- MgCdS2 in P-4m2, on the lattice of MgCdSe2: r²SCAN+SOC computed smallest direct gap 2.125 eV
- MnPt2Al in Cmmm: HSE06 (remark: not the ground state) net moment 1.15 μB per atom
- Ag$_{2}$SnCl$_{6}$ in No. 148, -1% biaxial strain parallel to (0001): rSCAN computed band gap 2.23 eV
- Ag$_{12}$Al$_{5}$Sn in No. 189: HSE06 computed band gap 0.00 eV
- Sn7Ge7Si2 in P3m1: SOGGA volume 27.0 Å³ per atom
- C10H8BrP3O2 in P21/m: r²SCAN+D3(BJ) energy of formation -0.15 eV per atom
- Sc$_{4}$AgMg$_{2}$In in No. 166: PBEsol energy of formation -0.23 eV per atom
- Zr$_{5}$Cu$_{2}$In in No. 139, at the lattice parameters of Zr$_{5}$Cu$_{2}$Al: SCAN+rVV10 computed band gap 0.00 eV
- Ni$_{7}$Cu$_{2}$ in No. 162, at 8 GPa: PBEsol volume 10.2 Å³ per atom
- Ag3CuS2 in I41/a, -0.8% biaxial strain in the (001) plane: DD-r²SCANH computed smallest direct gap 1.875 eV, median energy of the optical transitions 4.830 eV [experiment: unstrained Ag3CuS2 (room-temperature tetragonal, I41/amd): band gap = 1.05 eV (powder, 300 K, diffuse reflectance)]
- Bi4As2Se3 in P-3m1: GAM computed smallest direct gap 0.486 eV
- Ba2Cu2Te2Se in C2/m: PET-OMat-S (machine-learned potential) lowest optical phonon at the zone centre (negative if imaginary) 30.15 cm⁻¹
- C$_{28}$H$_{26}$N$_{4}$S$_{4}$ in No. 2, at 3 GPa: r²SCAN+D3(BJ) computed band gap 0.75 eV
- tetragonal cesium tin tribromide: HSE06 computed band gap 1.14 eV
- AgCuHgGeSe$_{4}$ in No. 40: LDA (remark: doubtful: it includes the strain energy of another functional's geometry) energy of formation -0.05 eV per atom
- rock-salt YSe in Fm-3m, at 3 GPa: r2SCAN (remark: without LO-TO splitting) top optical phonon 220 cm⁻¹